DFT results

crystal	symmetry	system	theory	remark	result	experimental value
silver strontium phosphide (Ag4SrP2)	R-3m, No. 166	-	MACE-MPA-0 (machine-learned potential)	-	volume 20.2 Å³ per atom	-
niobium aluminum carbide (Nb3AlC2)	P6_3/mmc, No. 194	-0.5% uniaxial strain along [0001]	PBEsol	-	volume 13.2 Å³ per atom	-
rubidium platinum sulfide (Rb2PtS2)	Immm, No. 71	-3.6% uniaxial strain along [100]	CHGNet 0.3.0 (machine-learned potential)	-	volume 27.4 Å³ per atom	unstrained Rb2PtS2 (Immm): volume 26.33 Å³/atom (diffraction)
InAl2N3	Cc	-	TASK	-	calculated band gap 3.13 eV	-
NiAs-type PtSn	P63/mmc	-1.5% uniaxial strain along [0001], other dimensions held	r2SCAN	-	mean distance to the nearest neighbour 2.723 Å; shortest distance from Sn to its first shell of neighbours 2.746 Å; longest distance from Sn to its first shell of neighbours 2.746 Å	-
Sr2RuO2S2	Imm2, No. 44	-	PBE	-	lattice constant a 3.872 Å; lattice constant b 4.618 Å; lattice constant c 14.52 Å; density 4.765 g/cm³; mean distance to the nearest neighbour 2.316 Å	-
CrVO4-type vanadium(III) orthophosphate	-	-	PBEsol	not the ground state	volume 10.6 Å³ per atom	volume 10.65 Å³/atom (diffraction)
bismuth antimonide	Fm-3m, No. 225	-	PET-OMAD-S (machine-learned potential)	-	bulk modulus 49 GPa	-